First-principles data

compound; space group; theory; compression modulus [GPa]; experimental value
PdSn4; Ccce; PBE; 56; bulk modulus 89 GPa (powder)
TlPb2ScS4; Cmmm; r²SCAN+rVV10; 61; -
KNaBe2F6; C2/m; r2SCAN; 32; -
KPd2Ge2; I4/mmm; r2SCAN; 42; -